{"compound": "orthorhombic B4HfY", "space_group": "Pmmm", "method": "PBEsol", "remark": "without LO-TO splitting", "highest-frequency Γ mode without LO–TO splitting [1/cm]": 810}
{"compound": "Sc6O", "space_group": "P-31m", "system": "at 1.5 GPa", "method": "r2SCAN", "remark": "without LO-TO splitting", "highest-frequency Γ mode without LO–TO splitting [1/cm]": 372}
{"compound": "tetragonal Al2CoYZn", "space_group": "I4mm", "method": "HSE06", "remark": "without LO-TO splitting", "highest-frequency Γ mode without LO–TO splitting [1/cm]": 343}
{"compound": "trigonal P4Sc3V", "space_group": "P3m1", "method": "PET-OMat-S (machine-learned potential)", "remark": "without LO-TO splitting", "highest-frequency Γ mode without LO–TO splitting [1/cm]": 358}
{"compound": "orthorhombic Pd2Ti3W", "space_group": "Cmmm", "method": "PBEsol", "remark": "without LO-TO splitting", "highest-frequency Γ mode without LO–TO splitting [1/cm]": 261}
{"compound": "Mo3S4SeTe", "space_group": "Cm", "method": "rVV10", "remark": "without LO-TO splitting", "highest-frequency Γ mode without LO–TO splitting [1/cm]": 414}
{"compound": "rhombohedral Al2As4Ga5Sb3", "space_group": "R3m", "system": "-0.5% (10-10) biaxial strain", "method": "PBEsol", "remark": "without LO-TO splitting", "highest-frequency Γ mode without LO–TO splitting [1/cm]": 363}
{"compound": "triclinic B2Ba2CaO2Se4", "space_group": "P-1", "method": "PBEsol", "remark": "without LO-TO splitting", "highest-frequency Γ mode without LO–TO splitting [1/cm]": 1319}
{"compound": "Os6AlSi", "space_group": "P4/mmm", "system": "on the lattice of Ni6AlSi", "method": "r2SCAN", "remark": "without LO-TO splitting", "highest-frequency Γ mode without LO–TO splitting [1/cm]": 498}
{"compound": "rhombohedral barium titanate", "system": "pressurized to 4 GPa", "measured": "BaTiO3 (R3m) at ambient pressure: highest zone-centre phonon 522 cm⁻¹ (single crystal, Raman scattering)", "method": "PBEsol", "remark": "without LO-TO splitting", "highest-frequency Γ mode without LO–TO splitting [1/cm]": 508}
{"compound": "tetragonal PdPtZnZr", "space_group": "I-4m2", "method": "PET-OMat-S (machine-learned potential)", "remark": "without LO-TO splitting", "highest-frequency Γ mode without LO–TO splitting [1/cm]": 200}
{"compound": "hexagonal BeRbSb", "space_group": "P-6m2", "method": "r2SCAN", "remark": "without LO-TO splitting", "highest-frequency Γ mode without LO–TO splitting [1/cm]": 488}
{"compound": "TiCo2Ge", "space_group": "Fm-3m", "system": "+1% biaxial strain in the (110) plane", "method": "PET-OMat-S (machine-learned potential)", "remark": "without LO-TO splitting", "highest-frequency Γ mode without LO–TO splitting [1/cm]": 249}
{"compound": "tetragonal HgRuZr2", "space_group": "P4/mmm", "method": "r2SCAN", "remark": "without LO-TO splitting", "highest-frequency Γ mode without LO–TO splitting [1/cm]": 221}
{"compound": "rhombohedral PbSSeSn", "space_group": "R3m", "system": "+0.8% (0001) biaxial strain", "method": "PET-OMat-S (machine-learned potential)", "remark": "without LO-TO splitting", "highest-frequency Γ mode without LO–TO splitting [1/cm]": 213}
{"compound": "orthorhombic FH2K3", "space_group": "Immm", "system": "pressurized to 3 GPa", "method": "SG4", "remark": "without LO-TO splitting", "highest-frequency Γ mode without LO–TO splitting [1/cm]": 776}
{"compound": "trigonal BaCdO2", "space_group": "P3121", "method": "BEEF-vdW", "remark": "without LO-TO splitting", "highest-frequency Γ mode without LO–TO splitting [1/cm]": 493}
{"compound": "cubic NSnV3", "space_group": "Pm-3m", "method": "HSE06", "remark": "without LO-TO splitting", "highest-frequency Γ mode without LO–TO splitting [1/cm]": 648}
{"compound": "tetragonal CuGaNb4", "space_group": "I422", "method": "HISS", "remark": "without LO-TO splitting", "highest-frequency Γ mode without LO–TO splitting [1/cm]": 294}
{"compound": "SO2", "space_group": "P212121", "system": "+1.5% shear strain between [001] and [010]", "measured": "unstrained SO2 (Aea2): highest zone-centre phonon 1322 cm⁻¹ (infrared absorption)", "method": "rVV10", "remark": "without LO-TO splitting", "highest-frequency Γ mode without LO–TO splitting [1/cm]": 1237}
{"compound": "NiPt5Cu4Ga2", "space_group": "C2/m", "method": "MACE-MPA-0 (machine-learned potential)", "remark": "without LO-TO splitting", "highest-frequency Γ mode without LO–TO splitting [1/cm]": 217}
{"compound": "LaInSe2", "space_group": "Pmn21", "method": "PBEsol", "remark": "without LO-TO splitting", "highest-frequency Γ mode without LO–TO splitting [1/cm]": 197}
{"compound": "SrNiCuGa", "space_group": "R3m", "method": "PBEsol", "remark": "without LO-TO splitting", "highest-frequency Γ mode without LO–TO splitting [1/cm]": 247}
{"compound": "tetragonal Cs2FNbO3", "space_group": "I4mm", "system": "at the lattice parameters of Rb2NbO3F", "method": "PBEsol", "remark": "without LO-TO splitting", "highest-frequency Γ mode without LO–TO splitting [1/cm]": 806}